Q: What does r2SCAN+rVV10 give for CrSCl (Pmmn)?
A: The MFP below which phonons contribute 50% of κ_lat at room temperature (r²SCAN, BTE) is 37.9 nm and the four-phonon (4ph) share of scattering among the phonons responsible for heat transport at room temperature from the Peierls–Boltzmann equation in r2SCAN is 9.0 %.

Q: What does r²SCAN give for Zr₃Ca₅F₂₂ (P2₁2₁2)?
A: The cell volume per atom is 12.2 Å³/atom.
Experiment gives it a volume of 12.21 Å³/atom (296 K, diffraction).